Compound & Space group & System & Method & Remark & Result & lab value \\
\hline
triclinic MoZnO4 & - & structure from r2SCAN with the rVV10 vdW correction & DFT-r2SCAN & of the electrons alone, at long wavelengths & refractive index 1.89; birefringence 0.0613 & - \\
perovskite SnBaO3 & - & - & AM05 & - & bulk modulus 147 GPa & bulk modulus 145.87 GPa (cubic, ceramic, 298 K, about 95% dense, derived from measured E and G) \\
cubic pyrochlore Re2Cd2O7 & - & - & rev-vdW-DF2 & - & energy of formation -1.48 eV per atom & - \\
SbF3 & No. 40 & - & DFT-HSE06 & - & calculated band gap 5.75 eV & optical gap 4.3 eV (UV-vis-NIR absorption edge) \\
Li6Rb5B11O22 & No. 5 & - & r2SCAN0 & - & calculated band gap 7.15 eV & - \\
AlCr2C MAX phase & No. 194 & - & rev-vdW-DF2 & - & spin moment of Cr 0.43 μB; spin moment of C 0.02 μB & - \\
double perovskite WCaSr2O6 & No. 14 & - & SCAN & - & volume 13.7 Å³ per atom & volume 13.84 Å³/atom (293 K, diffraction) \\
NaAsS2 & P21/c & - & vdW-DF3-opt2 & - & lattice constant a 5.768 Å; lattice constant b 11.372 Å; lattice constant c 5.557 Å; cell angle β 90.69 degrees & - \\
CrF2 & P21/c & - & DFT-PBEsol & - & energy of formation -2.12 eV per atom & formation enthalpy -778 kJ/mol, or -2.69 eV/atom (298 K) \\
CsCl-type MgLa & - & - & DFT-PBEsol & - & energy of formation -0.09 eV per atom & formation enthalpy -24.3 kJ/mol (298 K) \\
Mn2BaSb2 & No. 139 & - & BLYP & - & calculated least direct gap 0.48 eV & band gap 0.41 eV (tetragonal ThCr2Si2-type, four-probe electrical resistivity) \\
Ir & - & - & revTPSS & - & bulk modulus 395 GPa & bulk modulus 355 GPa (fcc) \\
Bi7O5F11 & No. 5 & using the r²SCAN-relaxed structure & QSGW & - & calculated band gap 7.27 eV & band gap 4.05 eV (UV-vis diffuse reflectance) \\
YbNaS2 & No. 166 & - & HSEsol & - & lattice constant a 3.888 Å; lattice constant c 19.622 Å & a = 3.902, c = 19.91 Å (α-NaFeO2 type, X-ray diffraction) \\
cubic BAs & No. 216 & - & DFT-r2SCAN & - & volume 13.7 Å³ per atom & volume 13.63 Å³/atom (diffraction) \\
body-centered cubic Na & - & - & DFT-r2SCAN & - & lattice constant a 4.224 Å & a = 4.291 Å (bcc) \\
skutterudite CoP3 & - & - & MS2 & - & energy of formation -0.51 eV per atom & formation enthalpy -65 kcal/mol (298 K) \\
NaCl & - & - & DFT-PBEsol & without LO-TO splitting & top optical phonon 166 cm⁻¹ & NaCl (Fm-3m): highest zone-centre phonon 164 cm⁻¹ (film, far-infrared transmission) \\
Zr5Sn3 & P63/mcm & - & r2SCANh & - & lattice constant a 8.508 Å; lattice constant c 5.780 Å & a = 8.461 Å (Mn5Si3 type) \\
pyrochlore Ta2Sn2O7 & - & - & DFT-HSE06 & - & calculated least direct gap 2.49 eV & - \\
rock-salt EuS & - & - & HSE06+D3 & - & elastic constant C33 148 GPa; elastic constant C44 28.0 GPa; elastic constant C66 28.0 GPa & C44 27 GPa (ultrasonic velocity) \\
spinel Cr2FeS4 & No. 227 & - & DFT-PBE & - & lattice constant a 9.897 Å & a = 9.981 Å (daubreelite, powder) \\
PtCe & No. 63 & - & vdW-DF-cx & - & energy of formation -0.99 eV per atom & formation enthalpy -207.6 kJ/mol, or -1.076 eV/atom (298 K, high temperature calorimetry) \\
BiAgCs2Cl6 double perovskite & - & - & DFT-PBE & - & isotropic shear modulus 7.53 GPa; isotropic Young's modulus 20.4 GPa; isotropic Poisson's ratio 0.352; elastic constant C11 33.0 GPa; elastic constant C12 17.9 GPa; elastic constant C13 17.9 GPa & C11 42.8 GPa (single crystal, 293 K, Brillouin light scattering), C12 21.2 GPa (single crystal, 293 K, Brillouin light scattering) \\
spinel Fe2CdO4 & - & structure optimized with r2SCAN+U & HISS & - & calculated least direct gap 4.41 eV & Fe2CdO4 (alloy, Fd-3m): smallest direct gap 2.1 eV (film, 130 nm, optical absorption) \\
spinel Cr2CdO4 & No. 227 & - & revPBE+D3 & the highest of several & LO phonon at Γ 634 cm⁻¹ & - \\
MnIrSn & F-43m & - & DFT-HSE06 & - & lattice constant a 6.170 Å & a = 6.182 Å (diffraction) \\
CeAl2 & Fd-3m & - & revPBE+D3 & - & elastic constant C33 176 GPa; elastic constant C44 44.3 GPa; elastic constant C66 44.3 GPa & - \\
Mn2SiO4 & No. 62 & - & PBE0 & - & energy of formation -2.41 eV per atom & formation enthalpy -1730 kJ/mol (orthorhombic, 298 K) \\
melilite-type MgSr2Si2O7 & - & - & revTPSS & - & energy of formation -3.04 eV per atom & formation enthalpy -921.74 kcal/mol, or -3.3309 eV/atom (298 K) \\
KF & No. 225 & - & r2SCAN+D4 & - & bulk modulus 36 GPa & bulk modulus 30.5 GPa \\
KSb & No. 14 & - & HSEsol & - & energy of formation -0.49 eV per atom & formation enthalpy -83 kJ/mol, or -0.43 eV/atom (298 K, thermochemical tables) \\